Calculated properties

Sn$_{3}$PbS$_{2}$Se$_{2}$, two-dimensional structure, +4.5% biaxial strain in its plane | GGA-PBEsol (remark: doubtful) | electron affinity: 3.39 eV
Cu2CoF6 in P-3m1 | PBE+U | magnetic moment: 0.56 μB/atom
RuSi$_{2}$ in Fm$\bar{3}$m, cubic | GGA-PBE | density of states at the Fermi level: 0.895 states/eV per atom | mean Fermi velocity: 5.061 10⁵ m/s
HfNb$_{3}$Si$_{2}$C$_{6}$ in P3m1, trigonal | r²SCAN | volume: 13.2 Å³/atom
ZrHf$_{3}$S$_{8}$, two-dimensional structure | GGA-PBEsol | electron affinity: 5.25 eV
Mn9InGa2 in P-62m | GGA-PBEsol (remark: doubtful) | density of states within about 0.4 eV of the Fermi level: 1.124 states/eV per atom | spin polarisation near the Fermi level: -13.17 % | largest spin moment on one atom: 0.974 μB
WSSe in Cm, monoclinic, +0.8% biaxial strain in the (100) plane | GFN1-xTB (tight binding) (remark: doubtful) | electron effective mass: 0.71 m_e
Ba$_{2}$TiSnO$_{6}$ in P4mm, tetragonal | GGA-PBE | theoretical smallest direct gap: 2.712 eV
GaAlB$_{2}$N$_{4}$ in Amm2, orthorhombic, +1% uniaxial strain along [100] | r²SCAN | volume: 8.3 Å³/atom
GdAu$_{4}$C$_{4}$ in P4$_{2}$/nnm, tetragonal | PBE+U | largest spin moment on one atom: 7.010 μB
aluminum nitride (AlN) in F$\bar{4}$3m, cubic | PBE+D3 | volume: 10.5 Å³/atom [measured: AlN (P63mc): volume = 10.43 Å³/atom (diffraction)]
AlBN$_{2}$ in R3m, rhombohedral, -1% biaxial strain in the (0001) plane | HSE06@PBE | theoretical smallest direct gap: 5.327 eV
TaNbN$_{2}$ in Pmm2, orthorhombic | optB86b-vdW (remark: doubtful: it includes the strain energy of another functional's geometry) | formation energy: -1.38 eV/atom
LiAgCl$_{2}$ in P4/mmm, tetragonal | GGA-PBEsol (remark: without LO-TO splitting) | highest zone-center phonon: 208 cm-1
LiBSeTe in Pmm2, on the lattice of LiBSTe | PBE+D4 | density of states within about 0.2 eV of the Fermi level: 0.165 states/eV per atom | mean Fermi velocity: 9.766 10⁵ m/s
ZnO in P42/mnm | MACE-MPA-0+D3(BJ) (machine-learned potential) | energy relative to the wurtzite structure: 40.34 meV/atom